Simulation summary

HfMgAc₂O₆ [#14] / HSE06 hybrid DFT / calculated Eg (direct) 5.54 eV / theoretical density 9.16 g/cm3
BiGeAsO₆ [#149] / HSE06 hybrid DFT / calculated Eg (direct) 4.26 eV
cubic cesium germanium bromide / HSE06 hybrid DFT / calculated Eg (direct) 1.02 eV
NaSbP₂S₆ [#4] / HSE06 hybrid DFT / calculated Eg (direct) 3.11 eV / calculated Eg (with SOC) 2.92 eV
LiAl(TeO3)2 [P21/c] / HSE06 hybrid DFT / calculated Eg (direct) 4.72 eV
LiBaInAs2 [P2/m] / HSE06 hybrid DFT / calculated Eg (direct) 0.75 eV / theoretical density 5.08 g/cm3
GaLiGeSe₄ [#82] / r²SCAN+rVV10 / calculated Eg (direct) 1.23 eV
DySbOSe₂ [#31] / HSE06 hybrid DFT (remark: 4f levels left out) / calculated Eg (direct) 0.22 eV
Tl2PtBr4 [P4/mmm] / HSE06 hybrid DFT / calculated Eg (direct) 2.63 eV
TlSbO₃ [#148] / HSE06 hybrid DFT / calculated Eg (direct) 3.81 eV / theoretical density 6.07 g/cm3 / decomposition energy (negative if stable) -126 meV/atom
BiCsCl₂F₂ [#63] / HSE06 hybrid DFT / calculated Eg (direct) 5.29 eV
AuPO3 [C2221] / HSE06 hybrid DFT / calculated Eg (direct) 3.44 eV
KBaScF6 [Imm2] / HSE06 hybrid DFT / calculated Eg (direct) 8.17 eV
cinnabar-type mercury selenide / HSE06 hybrid DFT / calculated Eg (direct) 1.49 eV / calculated Eg (with SOC) 1.40 eV [experiment: HgSe (F-43m): band gap = 0.0 eV (zero-gap material)]
skippenite (Bi2TeSe2) [R-3m] / HSE06 hybrid DFT / calculated Eg (direct) 1.20 eV [experiment: Bi2TeSe2 (alloy, R-3m): band gap = 0.25 eV (ARPES at 10-80 K)]
SrPb2Cl6 [P-62m] / HSE06 hybrid DFT / calculated Eg (direct) 4.23 eV
antimony selenoiodide (SbSeI) [#156] / HSE06 hybrid DFT / calculated Eg (direct) 1.67 eV
MgBaAs₂O₇ [#2] / HSE06 hybrid DFT / calculated Eg (direct) 5.61 eV
BaSi6ON8 [Imm2] / r2SCAN meta-GGA / calculated Eg (direct) 4.90 eV
La2MoO6 [I-42m] / r2SCAN meta-GGA / calculated Eg (direct) 4.07 eV [experiment: band gap = 3.65 eV (powder, absorption edge from reflection spectrum)]
SnRbBrF₂ [#11] / HSE06 hybrid DFT / calculated Eg (direct) 3.93 eV
YbAl2ThO6 [Pmn21] / r2SCAN meta-GGA / calculated Eg (direct) 0.79 eV
RbAuS [Cmcm] / HSE06 hybrid DFT / calculated Eg (direct) 3.15 eV
Ba₃K₆P₄ [#160] / DFT (PBEsol) / calculated Eg (direct) 1.10 eV
AgZr2S3Cl3 [P31m] / HSE06 hybrid DFT / calculated Eg (direct) 3.15 eV
ZnAgLiS₂ [#10] / HSE06 hybrid DFT / calculated Eg (direct) 2.50 eV
Pd₃K₂Se₄ [#70] / HSE06 hybrid DFT / calculated Eg (direct) 1.67 eV
silver titanium phosphate (AgTi₂(PO₄)₃) [#167] / r²SCAN+rVV10 / calculated Eg (direct) 2.32 eV
K2NiF4-type potassium tetrafluorozincate / HSE06 hybrid DFT / calculated Eg (direct) 7.95 eV
PtPdSe₂ [#47] / HSE06 hybrid DFT / calculated Eg (direct) 0.80 eV
beta-MgCl2 [P-3m1] / HSE06 hybrid DFT / calculated Eg (direct) 6.95 eV [experiment: MgCl2 (R-3m): band gap = 7.5 eV (estimated from Cl K X-ray emission and absorption spectra)]
AgSeF₅ [#75] / HSE06 hybrid DFT / calculated Eg (direct) 4.50 eV